Calculated properties

[B3LYP] chrysoberyl (BeAl2O4) (remark: of the electrons alone, at long wavelengths): refractive index n = 1.71, Δn = 0.00581 [experiment: refractive index 1.75 (at 589 nm), size of the birefringence 0.009 (chrysoberyl, single crystal, at 589 nm)]
[rVV10] 1T-TiS2 (P-3m1): unit-cell edge length a = 3.442 Å, cell parameter along the c axis = 5.711 Å [experiment: a = 3.407, c = 5.701 Å (hexagonal)]
[RPBE] tetragonal PbWO4: unit-cell edge length a = 5.610 Å, cell parameter along the c axis = 12.572 Å [experiment: a = 5.451, c = 12.034 Å (scheelite type)]
[r²SCAN+D3] monoclinic Ga2S3 (Cc): formation energy per atom = -0.82 eV per atom [experiment: formation enthalpy -516 kJ/mol (298 K, thermochemical tables)]